monoclinic NiAu₂Ag (Cm) was studied in HISS, where its calculated E_g equals 0.00 eV.
Within HSE06 hybrid DFT, Cu2HgGeTe2SSe (Cm) (-1.2% uniaxial strain along [001]) is found to have an elastic strain energy of 0.783 meV per atom and a longitudinal stress in uniaxial tension (+) or compression (−) of -0.803 GPa.
Within r2SCAN meta-GGA, monoclinic Cu₂GeS₃ (uniaxially strained by +1.6% along [001]) is found to have a frequency of the lowest Γ-point optical mode (negative values denote imaginary frequencies) of 69.24 cm-1.
Within r²SCAN-L, 4H-Ag (+1% isotropic strain within the (0001) plane) is found to have a cell volume per atom of 18.0 Å³ per atom. Experimentally, unstrained Ag (P63/mmc) has a volume of 18.04 Å³/atom (diffraction).
rhombohedral V₃Mo₃Ni₂ (R32) was studied in DFT (PBEsol), where its formation energy referenced to the Pm-3n phases of V₃Ni and Mo₃Ni equals -11.73 meV per atom, its isotropic Poisson ratio (VRH) equals 0.307, its polycrystalline longitudinal elastic wave velocity v_l equals 6.619 km s⁻¹, its v_t (polycrystal) equals 3.495 km s⁻¹ and its elastic Debye temperature θ_D equals 492.5 K.
Within r²SCAN+D3(BJ)-ATM, trigonal Ba₄B₂O₆BrCl (P3m1) is found to have a cell volume per atom of 20.3 Å³ per atom.
Within PET-OMAD-S (machine-learned potential), tetragonal ZnTl₂Se₄ (I-4) is found to have a cell volume per atom of 27.2 Å³ per atom.
Within AK13, monoclinic In₂B₂O₄SeS (Cm) is found to have a harmonic mean of the directional hole effective masses of 2.314 m_0.
Within DFT (PBEsol), B33 HfNi (Cmcm) is found to have a lattice parameter a of 3.200 angstrom, a b-axis lattice constant of 9.722 angstrom, a unit-cell edge length c of 4.018 angstrom, a mass per unit volume of 12.60 g/cm3 and a ⟨d_NN⟩ of 2.606 angstrom. In experiments on HfNi (Cmcm), a = 3.202, b = 9.758, c = 4.095 Å (polycrystal, 295 K, X-ray diffraction, on the paper's own axes).
Within r2SCAN meta-GGA, rhombohedral Pb₂Hg₂Zn₃Te₇ (R3m) is found to have a harmonic mean of the directional hole effective masses of 0.501 m_0.
monoclinic Cs₂Li₂SnO₄ (C2/m) (using the Rb₂Li₂SnO₄ cell parameters) was studied in r2SCAN meta-GGA, where its frequency of the lowest Γ-point optical mode (negative values denote imaginary frequencies) equals 73.05 cm-1, its orientationally averaged electronic relative permittivity ε_r,∞ equals 3.837 and its polarization-averaged long-wavelength refractive index equals 1.959.
Within GW (G0W0 from HSE06), tetragonal YZnPO (P4/nmm) is found to have a calculated E_g of 2.21 eV.
hexagonal GaO (P6₃mc) was studied in WC, where its cell volume per atom equals 13.7 Å³ per atom.
chalcopyrite AgAlSe2 (I-42d) was studied in DFT (PBEsol), where its cell volume per atom equals 24.0 Å³ per atom. Experimentally, AgAlSe2 (I-42d) has a volume of 23.83 Å³/atom (diffraction).
Within LDA+U, HfVSi2O7 (C2) (at 4.5 GPa) is found to have a largest local spin magnetic moment μ_spin of 2.701 μ_B.
tetragonal Ni₂AuIn (P4/mmm) (using the Pd₂AuIn cell parameters) was studied in DFT (PBEsol), where its density of states N(E) averaged over approximately E_F ± 0.2 eV equals 0.452 states/eV per atom, its largest local spin magnetic moment μ_spin equals 0.000 μ_B, its direction-averaged ω_p equals 2.954 eV, its intraband plasma energy for polarisation parallel to the basal plane equals 2.644 eV, its Drude plasma frequency for light polarized along c equals 3.491 eV and its mean ρ_0 × λ over crystal directions equals 26.93 10⁻¹⁶ Ω m².
Sr6Cu2AuBi3 (Immm) was studied in BEEF-vdW, where its formation enthalpy equals -0.65 eV atom⁻¹.
In3Ga4P6As (R3m) (-1.5% biaxial strain in the (0001) plane) was studied in HSE06 hybrid DFT, where its lattice parameter a equals 3.956 angstrom, its unit-cell edge length c equals 69.66 angstrom, its mass per unit volume equals 4.664 g/cm3, its ⟨d_NN⟩ equals 2.406 angstrom, its shortest As–neighbor distance in the first coordination shell equals 2.438 angstrom and its longest As bond length in the first coordination shell equals 2.628 angstrom.
Within WC, TaZr2 (I4/mmm) (remark: doubtful) is found to have a mean magnitude of the group velocity on the Fermi surface of 2.679 10⁵ m/s.
Within HSE06 hybrid DFT, cubic LiZrPtGa (F-43m) (+4.5% biaxial (001) strain at constant perpendicular cell length) is found to have a calculated lowest direct bandgap of 2.001 eV.
CrRh (Pmma) was studied in DFT-LDA, where its formation enthalpy equals -0.09 eV atom⁻¹.
tetragonal Mn₂FeAl₃ (P4/mmm) (+2.25% shear, axes [001] and [110]) was studied in PBEsol+DMFT, where its largest screened d-shell local moment in the paramagnetic phase equals 2.128 μ_B and its largest instantaneous d-electron local moment equals 2.667 μ_B.
rhombohedral Ba₂LaTaO₆ (R-3) was studied in DSH, where its calculated E_g equals 6.37 eV.
Within MACE-MPA-0 (machine-learned potential), orthorhombic TaMo₃ (Immm) (+1.5% shear, axes [010] and [001]) (remark: without LO-TO splitting) is found to have a top zone-centre optical mode of 241 cm-1.